How well do first-principles methods describe C6H12Cl2CuN4O4 (P21/c)?

Volume
- calculated, r2SCAN+rVV10: 9.76 Å³/atom
- experiment: 10.05 Å³/atom (100 K, diffraction)